tetragonal Be$_{2}$SO$_{4}$F$_{2}$ (space group I$\bar{4}$2d) by r2SCAN → volume 12 Å^3/atom
triclinic InTeF$_{7}$ (space group P$\bar{1}$) by r2SCAN+rVV10 → ΔH$_{f}$ -2.4 eV per atom
monoclinic nickel vanadium fluoride (NiVF$_{8}$) (space group P2/c) by r2SCAN+U → volume 13 Å^3/atom
tetragonal ZnBiO$_{2}$I (space group P4mm) by r2SCAN+rVV10 → ΔH$_{f}$ -1.3 eV per atom
tetragonal CaB$_{3}$C (space group P4/mbm) by r2SCAN → ΔH$_{f}$ -0.4 eV per atom
CsIrSe2 (space group R-3m) by r2SCAN+rVV10 → net magnetization 0.0 μ_B/atom
tetragonal chromium oxide (CrO$_{2}$) (space group I$\bar{4}$2d) by r2SCAN+rVV10 → ΔH$_{f}$ -1.9 eV per atom; vs experiment: CrO2 (TiO2 type): formation enthalpy = -598 kJ/mol
Ni2(AsO4)F (space group I41/amd) by r2SCAN+U → ΔH$_{f}$ -1.6 eV per atom
monoclinic niobium bromide (NbBr$_{4}$) (space group Cc) by r2SCAN+rVV10 → density 4.86 g/cm3, energy relative to competing phases 45 meV/atom, E$_{coh}$ 3.55 eV per atom; vs experiment: NbBr4 (phase not stated): density = 4.72 g/cm³
orthorhombic nickel selenide (Ni$_{4}$Se$_{5}$) (space group C222$_{1}$) by r2SCAN → net magnetization 0.0 μ_B/atom
hexagonal titanium vanadium cadmium boride (TiV$_{2}$Cd$_{5}$B$_{4}$) (space group P$\bar{6}$m2) by r2SCAN → net magnetization 0.1 μ_B/atom
monoclinic Cd$_{2}$As$_{3}$I (space group C2/c) by PBE → density 5.69 g/cm3, energy relative to competing phases 3 meV/atom, E$_{coh}$ 2.17 eV per atom
rhombohedral SnCs$_{2}$I$_{3}$Br$_{3}$ (space group R3m) by r2SCAN+rVV10 → ΔH$_{f}$ -1.3 eV per atom
BaCuSF (space group P4/nmm) by r2SCANh → volume 19 Å^3/atom
Mg3MnC (space group P3m1) by r2SCAN → volume 16 Å^3/atom
K3FeF6 (space group P21/c) by r2SCAN+U → volume 16 Å^3/atom
orthorhombic manganese cobalt phosphide (MnCoP) (space group Pnma) by r2SCAN → ΔH$_{f}$ -0.6 eV per atom
orthorhombic CuSi$_{2}$N$_{3}$ (space group Cmc2$_{1}$) by r2SCANh → theoretical bandgap 3.1 eV
orthorhombic NbNaB$_{3}$H (space group Cmcm) by r2SCAN → volume 11 Å^3/atom
trigonal calcium rhodium arsenide (CaRh$_{2}$As$_{2}$) (space group P3$_{2}$21) by r2SCAN → net magnetization 0.0 μ_B/atom
triclinic La$_{4}$O$_{4}$Se$_{3}$ (space group P$\bar{1}$) by r2SCAN+rVV10 → net magnetization 0.0 μ_B/atom
monoclinic sodium manganese iron oxide (NaMnFeO$_{4}$) (space group Pc) by r2SCAN+U (remark: the magnetic order is undecided) → maximum magnetic moment on an individual atom 3.96 μ_B, spontaneous magnetization 0.28 T, FM stabilisation energy against the most favourable competing order -29 meV per magnetic atom
orthorhombic perovskite CeBaO$_{3}$ (space group Pnma) by r2SCAN → K$_{0}$ 109 GPa
Ba2La2Cu2Tc2O11 (space group P4/mmm) by r2SCAN+rVV10 → density 7.05 g/cm3, energy relative to competing phases 14 meV/atom, E$_{coh}$ 5.92 eV per atom, density of states at the Fermi energy 0.12 per eV per atom
cubic platinum thallium iodide (PtTl$_{3}$I) (space group Pm$\bar{3}$m) by r2SCAN+rVV10 → ΔH$_{f}$ -0.4 eV per atom
CdTe (space group P6422) by HSE06 → theoretical smallest valence-to-conduction band separation at the same k-point 0.97 eV; vs experiment: CdTe (cubic, F-43m): band gap = 1.44 eV (direct)
orthorhombic intermetallic RbSrBi (space group Pnma) by r2SCAN+rVV10 → ΔH$_{f}$ -0.9 eV per atom
monoclinic Fe$_{2}$OBr$_{4}$ (space group C2/m) by r2SCAN+U+rVV10 → ΔH$_{f}$ -0.8 eV per atom
Cs2KBiBr6 (space group P-3m1) by r2SCAN → electronic dielectric permittivity ε$_{el}$ (r2SCAN meta-GGA) 3.00
InTaF6 (space group R-3) by r2SCAN → theoretical bandgap 4.1 eV
orthorhombic ordered HfI$_{0.5}$Cl$_{2.5}$ (space group Amm2) by r2SCAN+rVV10 → density 4.79 g/cm3, energy relative to competing phases 40 meV/atom, E$_{coh}$ 4.52 eV per atom
cubic calcium hydride (CaH$_{2}$) (space group Fm$\bar{3}$m) by r2SCAN+rVV10 → volume 13 Å^3/atom; vs experiment: CaH2 (Pnma): volume = 11.98 Å³/atom (diffraction)